Computed values

crystal, symmetry, case, experimental value, method, remark, result
dilithium peroxide (LiO), P4_2/mmc, -, "LiO (P63/mmc): optical gap 3.0 eV (powder, 295 K, UV/Vis diffuse reflectance)", DFT (LDA), -, calculated band gap 0.0 eV
D019 MoIr3, -, (0001) plane strained biaxially by +0.75%, -, PET-OMat-S (machine-learned potential), without LO-TO splitting, highest-frequency Γ mode without LO–TO splitting 214 cm^-1